Computed values

With optB88-vdW, we obtain for oxygen (#63) (started as Cmcm) a shear modulus (Hill average) of 7.73 GPa, a Young's modulus (Hill average) of 20.57 GPa and a Poisson's ratio (Hill average) of 0.331.
Calculations on Ca₂Sr₂Sb₂S (#139) with PET-OMAD-S (machine-learned potential) yield a shear modulus (Hill average) of 25.62 GPa, a Young's modulus (Hill average) of 63.22 GPa, an elastic constant C11 of 95.03 GPa, an elastic constant C12 of 11.00 GPa, an elastic constant C13 of 13.91 GPa and an elastic constant C33 of 88.39 GPa.
With SevenNet-l3i5 (machine-learned potential), we obtain for Sn₆Ru₅Mn (#12) a shear modulus (Hill average) of 35.90 GPa, a Young's modulus (Hill average) of 98.26 GPa, a Poisson's ratio (Hill average) of 0.369, a longitudinal speed of sound in a polycrystal of 4.401 km/s, a transverse speed of sound in a polycrystal of 2.008 km/s and an elastic Debye temperature of 249.2 K.
Calculations on AuHf₅ (#12) with PET-MAD-S 1.6 (machine-learned potential) yield a shear modulus (Hill average) of 37.09 GPa, a Young's modulus (Hill average) of 99.15 GPa, a Poisson's ratio (Hill average) of 0.337, a longitudinal speed of sound in a polycrystal of 3.258 km/s, a transverse speed of sound in a polycrystal of 1.617 km/s and an elastic Debye temperature of 195.1 K.
With PET-OMat-S+D3(BJ) (machine-learned potential), we obtain for In₄Te₂SeS (#160) a shear modulus (Hill average) of 14.44 GPa, a Young's modulus (Hill average) of 36.80 GPa, an elastic constant C11 of 57.95 GPa, an elastic constant C12 of 21.13 GPa, an elastic constant C13 of 15.06 GPa and an elastic constant C33 of 35.56 GPa.
Calculations on PbCd3Se2S2 (P1) (P1 order with 68% unlike pairs) with SevenNet-l3i5 (machine-learned potential) yield a shear modulus (Hill average) of 8.09 GPa, a Young's modulus (Hill average) of 21.87 GPa, a highest zone-centre vibration of the computed cell of 249.3 cm⁻¹, an energy relative to the Cm order with 64% unlike pairs of 6.555 meV/atom, a Poisson's ratio (Hill average) of 0.351 and a longitudinal speed of sound in a polycrystal of 2.545 km/s.
Calculations on GaCo₃Mn₂S₈ (#166) with r2SCAN (remark: not the ground state) yield a shear modulus (Hill average) of 46.62 GPa, a Young's modulus (Hill average) of 121.0 GPa, an elastic constant C11 of 169.0 GPa, an elastic constant C12 of 66.06 GPa, an elastic constant C13 of 62.12 GPa and an elastic constant C33 of 179.7 GPa.
Experimentally, La (4-layer polytype, P63/mmc) has a Young's modulus of 36.6 GPa (CRC handbook value). Experimentally, La (dhcp, P63/mmc) has a shear modulus of 14.9 GPa. With SevenNet-l3i5 (machine-learned potential), we obtain for hcp La (P63/mmc) a shear modulus (Hill average) of 5.63 GPa, a Young's modulus (Hill average) of 15.85 GPa, an elastic constant C11 of 36.64 GPa, an elastic constant C12 of 22.59 GPa, an elastic constant C13 of 24.90 GPa and an elastic constant C33 of 38.51 GPa.
With r2SCAN, we obtain for CdAu₂SiTe₄ (#121) a shear modulus (Hill average) of 16.14 GPa, a Young's modulus (Hill average) of 43.93 GPa, an elastic constant C11 of 67.26 GPa, an elastic constant C12 of 46.11 GPa, an elastic constant C13 of 45.65 GPa and an elastic constant C33 of 63.06 GPa.
With PET-MAD-S 1.6 (machine-learned potential), we obtain for LaRu2Ga (Cmcm) (remark: doubtful: it relaxed to a cell whose proportions differ from the given one's by over 8%) a shear modulus (Hill average) of 34.49 GPa, a Young's modulus (Hill average) of 93.93 GPa, a Poisson's ratio (Hill average) of 0.362, a longitudinal speed of sound in a polycrystal of 4.324 km/s, a transverse speed of sound in a polycrystal of 2.012 km/s and an elastic Debye temperature of 248.4 K.
In the lab, TiO2 (phase not stated) shows a shear modulus of 111 GPa. In the lab, TiO2 (rutile, P42/mnm) shows a longitudinal speed of sound of 9.21 km/s (isotropic polycrystalline average) and a transverse speed of sound of 5.04 km/s (isotropic polycrystalline average). In the lab, TiO2 (tetragonal) shows a Young's modulus of 283 GPa and a Poisson's ratio of 0.268 (293 K, polycrystal average from single-crystal data). With LDA, we obtain for titanium dioxide (#227) a shear modulus (Hill average) of 17.04 GPa, a Young's modulus (Hill average) of 48.40 GPa, a Poisson's ratio (Hill average) of 0.420, a longitudinal speed of sound in a polycrystal of 8.149 km/s and a transverse speed of sound in a polycrystal of 3.027 km/s.
With vdW-DF2, we obtain for ordered Cd₀.₂Hg₀.₈Se (#82) a shear modulus (Hill average) of 10.23 GPa, a Young's modulus (Hill average) of 27.89 GPa, an elastic constant C11 of 44.78 GPa, an elastic constant C12 of 26.62 GPa, an elastic constant C13 of 30.41 GPa and an elastic constant C33 of 41.11 GPa.